Computed values

rhombohedral AlF₃, -1.5% biaxial strain in the (0001) plane by PBEsol → volume per atom 10.8 Å³ per atom [observed: unstrained AlF3 (R-3c): volume = 10.92 Å³/atom (diffraction)]
Au₃Pb [Pm3̄m, #221] by EAM (force field) → compression modulus 108 GPa
MoVC2 [R3m] by PET-MAD-S 1.6 (machine-learned potential) → compression modulus 212 GPa
AgScS₂ [R3̄m, #166] by PBEsol → theoretical density 4.860 g/cm^3, average distance from each atom to its closest neighbor 2.614 Å, lattice parameter a 3.745 Å, c 18.31 Å, average nearest-neighbor distance at the 6-coordinate Ag site 2.717 Å
zincblende ZnS [F4̄3m, #216], -0.8% biaxial strain in the (001) plane by Stillinger-Weber (force field) → E_strained − E_unstrained 0.731 meV atom⁻¹, mean biaxial stress (tension positive) -0.765 GPa
Hf₂TiC₃ [P3̄m1, #164] by PBEsol → compression modulus 255 GPa
CaZn₂Sb₂ [P3̄m1, #164], at 0.5 GPa by r2SCAN → calculated E_g 0.15 eV [observed: CaZn2Sb2 (P-3m1) at ambient pressure: band gap = 0.26 eV (polycrystal, thermal gap from the Seebeck maximum)]
chalcopyrite Ga₀.₅Al₀.₅P by r²SCAN+rVV10 (remark: doubtful) → electron band mass 0.34 mₑ
Au [Fm3̄m, #225] by PBEsol → volume per atom 17.0 Å³ per atom [observed: volume = 16.88 Å³/atom (293 K, diffraction)]
Cd4TeS3 [Cm] by PBEsol → S–neighbour distance averaged over the 4 closest atoms 2.553 Å, Te–neighbour distance averaged over the 4 closest atoms 2.748 Å
AuCu3-type YIn₃ [Pm3̄m, #221], -4.5% biaxial strain in the (001) plane, other dimensions held by LDA → density of states within about 0.2 eV of the Fermi energy 0.424 states/eV per atom, E_strained − E_unstrained 56.31 meV atom⁻¹, mean biaxial stress (tension positive) -9.486 GPa
MgZn2S2Te [P3m1] by PBEsol (remark: without LO-TO splitting) → highest optical phonon frequency at Γ 340 cm⁻¹
ordered Cd₀.₅Zn₀.₅S [P4̄m2, #115] by PBEsol on HSE06 bands + spin-orbit coupling → mean mobility of electrons over crystal directions at 300 K 403.8 cm²/(V s), electron mobility (⊥ c, 300 K) 405.2 cm²/(V s), μ_n (∥ c, T = 300 K) 401.1 cm²/(V s), hole mobility μ_h at 300 K (averaged over directions) 44.87 cm²/(V s), basal-plane hole mobility at 300 K 46.13 cm²/(V s), μ_h (∥ c, 300 K) 42.34 cm²/(V s)
LiAsH₆ [R3̄, #148] by LDA → minimum optical phonon frequency ω_min at the Γ point (imaginary modes negative) 227.3 cm⁻¹
alpha-quartz SiO2 [P3121] by LDA → calculated E_g 5.70 eV [observed: band gap = 8.9 eV (hexagonal, direct)]
MgGeN₂ [R3m, #160], +2.4% biaxial strain in the (0001) plane, other dimensions held by PBE → E_strained − E_unstrained 13.31 meV atom⁻¹, mean biaxial stress (tension positive) 7.094 GPa
AgAuSn [I4/mmm, #139] by WC → density of states within about 0.2 eV of the Fermi energy 0.348 states/eV per atom
rutile-type RhO₂ by PBEsol → lattice parameter a 4.466 Å, c 3.079 Å, theoretical density 7.295 g/cm^3, average distance from each atom to its closest neighbor 1.939 Å, shortest center-to-vertex distance in the Rh coordination polyhedron 1.939 Å, d_max from Rh to its first coordination shell 1.964 Å [observed: a = 4.489, c = 3.09 Å (rutile), density = 7.2 g/cm³ (tetragonal, 298 K)]
zincblende InP [F4̄3m, #216], -1.5% biaxial strain in the (001) plane by Vashishta (force field) → E_strained − E_unstrained 3.472 meV atom⁻¹, mean biaxial stress (tension positive) -1.485 GPa
BeZnSTe [R3m, #160] by PBEsol → volume per atom 20.9 Å³ per atom
Pt [Fm-3m], at 10 GPa by PBE → volume per atom 15.1 Å³ per atom [observed: Pt (Fm-3m) at ambient pressure: volume = 15.08 Å³/atom (diffraction)]
rutile ZnF₂ by PBEsol (remark: doubtful) → lattice parameter a 4.721 Å, average distance from each atom to its closest neighbor 2.028 Å [observed: a = 4.72, c = 3.14 Å (rutile)]
ZnAl₂O₄ spinel [Fd3̄m, #227], +1.6% uniaxial strain along [001] by rigid-ion Morse (force field) → volume per atom 9.4 Å³ per atom [observed: unstrained ZnAl2O4 (Fd-3m): volume = 9.44 Å³/atom (diffraction)]
Li [Im-3m], at 1 GPa by PBEsol → EPC constant λ 0.525, electronic mean free path at T = 300 K 11.11 nm [observed: Li (phase not stated) at ambient pressure: electron–phonon coupling constant = 0.4 (recommended thermodynamic lambda)]